Computed values

Q: What does r2SCAN meta-GGA give for Y3Mg3N [Fd-3m] (remark: metallic, and in good metals electrons carry most of the heat)?
A: The ratio of bulk modulus to shear modulus is 1.54, the P-wave velocity V_P is 5.65 km s⁻¹, the shear wave velocity is 3.34 km s⁻¹, the v_m is 3.70 km s⁻¹, the characteristic Debye temperature Θ is 390 K and the glass limit of κ_lat is 0.86 W m-1 K-1.

Task: estimate the r2SCAN meta-GGA result for ZrAs8O18 [C2/c].
Answer: V/N 13.8 Å^3/atom

Q: What does r2SCAN meta-GGA give for MgPt2Au8 [C2/m]?
A: The Mg-site V_zz is 0.14 ×10²¹ V/m², the η_Q(Mg) is 0.89, the magnitude of the Mg quadrupole coupling constant is 0.685 MHz and the highest ν_NQR(Mg) is 0.185 MHz.

Task: estimate the r2SCAN meta-GGA result for Mg5Ag4Au [P4/mmm].
Answer: DOS(E_F) 0.26 per eV per atom

Task: estimate the r2SCAN meta-GGA result for Zr2GeTe [R3m].
Answer: elastic modulus c11 159 GPa, elastic modulus c12 58.7 GPa, elastic modulus c13 79.7 GPa, elastic modulus c33 171 GPa, elastic modulus c44 89.4 GPa and elastic modulus c14 -18.4 GPa

Task: estimate the r²SCAN+U result for babingtonite (Ca2Fe2Si5O14(OH)).
Answer: formation energy per atom -2.84 eV atom⁻¹

Q: What does r²SCAN+rVV10 shifted to the HSE06 gap give for CsSeO2F [P2_1/m]?
A: The optical absorption edge at 1 μm⁻¹ (direct transitions only) is 4.93 eV, the computed onset–gap separation (E_onset − E_gap) is 0.02 eV, the optical absorption edge at 10 μm⁻¹ (direct transitions only) is 5.63 eV, the linear absorption coefficient (direct transitions, 589 nm) is 0.00 per μm and the ideal solar conversion efficiency of a 0.5 micron thick PV cell without phonon-assisted absorption is 0.0 %.

Task: estimate the r2SCAN meta-GGA result for Na3MnV2Se6 [C2/m].
Answer: computed band gap of the insulating spin channel 1.65 eV

Task: estimate the r2SCAN meta-GGA result for Cd4Te3O11(TeO3) [P-1].
Answer: V/N 13.6 Å^3/atom
Experiment gives it a volume of 13.46 Å³/atom (diffraction).

Task: estimate the r²SCAN+U result for Na2Co3Cl8 [R-3m].
Answer: splitting between the top valence band and the next same-spin band 0.04 eV

Q: What does r²SCAN+rVV10 give for K3AcBr6 [P21/c]?
A: The electron occupation of the 3p subshell per potassium atom is 6.0, the K 3p-band center vs. VBM (occupied states) is -11.56 eV, the electron occupation of the 6d subshell per actinium atom is 1.7, the electron occupation of the 5f subshell per actinium atom is 0.4, the Ac 5f-band center vs. VBM (occupied states) is -0.53 eV and the electron occupation of the 4p subshell per bromine atom is 5.6.

Task: estimate the r2SCAN meta-GGA result for Y2AuIn3 [Pmm2].
Answer: resistivity × MFP, worst axis 23.4 ×10⁻¹⁶ Ω m² and transport spin polarization P_t -5 %